Simulation summary

Ba<sub>2</sub>AsCl (P4/mmm, tetragonal) was studied in MS0 (remark: doubtful: the gap is so narrow that the bands may be crossed or inverted), where its computed bandgap energy equals 0.12 eV.
Mg<sub>2</sub>HfPt<sub>3</sub> (P4/mmm, tetragonal) was studied in MACE-MPA-0 (machine-learned potential), where its lowest Γ-point phonon frequency excluding acoustic modes (imaginary reported as negative) equals 66.25 1/cm.
Within TM, AgSnBi (F-43m) is found to have a volume per atom of 26.5 Å³ per atom.
Y2Sc2AlN5 (R3m) (+2% uniaxial strain along [1-100], other dimensions held) was studied in PET-OMAD-S+D3(BJ) (machine-learned potential), where its energy difference ΔE with respect to the unstrained lattice equals 5.102 meV/atom and its stress along the uniaxial loading direction (positive for tension) equals 6.960 GPa.
beta-gallium nitride (-0.8% biaxial strain in the (001) plane) was studied in GFN1-xTB (tight binding), where its volume per atom equals 12.8 Å³ per atom. In the lab, unstrained GaN (P63mc) shows a volume of 11.52 Å³/atom (diffraction).
Within PBEsol, Ti4MoAl3 (P4/mmm) is found to have a D(E) averaged from about 0.2 eV below to about 0.2 eV above E<sub>F</sub> of 0.789 states/eV per atom.
ramsdellite titanium dioxide (Pnma, orthorhombic) (at 20 GPa) was studied in HISS, where its lowest Γ-point phonon frequency excluding acoustic modes (imaginary reported as negative) equals 165.9 1/cm.
Within HSE06, NaYIn<sub>2</sub>I<sub>6</sub> (R3, rhombohedral) is found to have a computed bandgap energy of 3.49 eV.
Ru<sub>4</sub>PtAl<sub>5</sub> (P4/mmm, tetragonal) was studied in MACE-MPA-0 (machine-learned potential) (remark: without LO-TO splitting), where its highest Γ-point phonon frequency equals 351 1/cm.
NbReS3Se (P3m1) was studied in r2SCAN+D3(BJ), where its volume per atom equals 19.0 Å³ per atom.
Ba<sub>2</sub>Co<sub>3</sub>IrAs<sub>4</sub> (C222, orthorhombic) was studied in PET-OMat-S (machine-learned potential), where its ΔE<sub>f</sub> equals -0.61 eV per atom.
Within r2SCAN, RbKBaSnI<sub>6</sub> (R3, rhombohedral) is found to have a ΔE<sub>f</sub> of -1.58 eV per atom.
Ba<sub>3</sub>MgO (Pm-3m, cubic) was studied in SOGGA, where its ΔE<sub>f</sub> equals -1.05 eV per atom.
Y<sub>6</sub>Pd<sub>2</sub>LiZn<sub>3</sub> (I4mm, tetragonal) was studied in MACE-MPA-0 (machine-learned potential), where its G<sub>VRH</sub> equals 30.56 GPa, its Hill-averaged Young's modulus equals 77.98 GPa, its single-crystal elastic constant C11 equals 107.7 GPa, its single-crystal elastic constant C12 equals 31.30 GPa, its single-crystal elastic constant C13 equals 40.02 GPa and its single-crystal elastic constant C33 equals 84.73 GPa.
NbVFe (Imma) was studied in PBEsol+SOC, where its D(E) averaged from about 0.2 eV below to about 0.2 eV above E<sub>F</sub> equals 1.301 states/eV per atom.
Ba<sub>2</sub>LiAuAs<sub>2</sub> (P-6m2, hexagonal) (+2% biaxial strain in the (10-10) plane) was studied in PBEsol, where its lowest Γ-point phonon frequency excluding acoustic modes (imaginary reported as negative) equals 60.40 1/cm.
KMgBiCl<sub>6</sub> (P312, trigonal) was studied in HSE06, where its computed E<sub>g</sub>^dir equals 5.042 eV.
ZnAs2Te (R3m) was studied in rev-vdW-DF2 (remark: without LO-TO splitting), where its highest Γ-point phonon frequency equals 249 1/cm.
Within SevenNet-0 (machine-learned potential), GeSnTeSe (Cm, monoclinic) (remark: doubtful: it relaxed to a cell whose proportions differ from the given one's by over 8%) is found to have a volume per atom of 29.3 Å³ per atom.
YSH (P-6m2, hexagonal) (-1.6% biaxial strain in the (11-20) plane) was studied in HSE06, where its computed E<sub>g</sub>^dir equals 2.927 eV.
Within HISS, Co2SiGe2 (P-3m1) is found to have a computed bandgap energy of 0.00 eV.
TiMnPt2 (I4/mmm) was studied in HSE06, where its ΔE<sub>f</sub> equals -0.94 eV per atom.
perovskite calcium stannate was studied in DD-PBE0, where its computed E<sub>g</sub>^dir equals 5.068 eV.
Heusler Co<sub>2</sub>FeSi (+2.25% biaxial strain in the (001) plane, other dimensions held) was studied in PET-OMat-S (machine-learned potential), where its lowest Γ-point phonon frequency excluding acoustic modes (imaginary reported as negative) equals 190.9 1/cm.
CdIn2GeSbAs3 (Cm) (+1.5% uniaxial strain along [010], other dimensions held) was studied in HSE06, where its computed bandgap energy equals 0.22 eV.
Ge<sub>2</sub>BiGaTe<sub>5</sub> (Cm, monoclinic) (on the lattice of Ge2BiSbTe5) was studied in HSE06, where its computed E<sub>g</sub>^dir equals 0.897 eV.
gamma-indium monoselenide (R3m, rhombohedral) (at 4.5 GPa) was studied in evGW0@r2SCAN, where its computed E<sub>g</sub>^dir equals 1.518 eV. Experiment gives InSe (rhombohedral, R3m) at ambient pressure a smallest direct gap of 1.35 eV.
VFeIrPt (Pmmm) was studied in PBEsol+SOC (remark: doubtful), where its D(E) averaged from about 0.2 eV below to about 0.2 eV above E<sub>F</sub> equals 0.733 states/eV per atom, its maximum local spin moment equals 2.268 μ_B and its largest magnitude of the atomic orbital moment μ<sub>L</sub> equals 0.061 μ_B.
Within HSE06, Cs<sub>2</sub>AgBr (R3m, rhombohedral) (on the lattice of Cs2AgCl) is found to have an avg. NN distance r<sub>NN</sub> of 3.650 Å and an average distance from the Br site to its 6 nearest neighbors of 3.608 Å.
ordered Cs<sub>0.5</sub>K<sub>0.5</sub>Br (R-3m, rhombohedral) was studied in r2SCAN, where its ΔE<sub>f</sub> equals -2.09 eV per atom.
Cu2Al2Te3Se (C2) was studied in HISS, where its electron effective mass equals 0.22 m0.
NiInSn (I4/mmm, tetragonal) was studied in MACE-MPA-0 (machine-learned potential), where its single-crystal elastic constant C44 equals 13.21 GPa, its VRH Poisson's ratio equals 0.352, its polycrystalline longitudinal sound velocity equals 3.525 km s⁻¹, its shear sound speed (polycrystalline) equals 1.684 km s⁻¹ and its elastic-constant Debye temperature T<sub>D</sub> equals 207.2 K.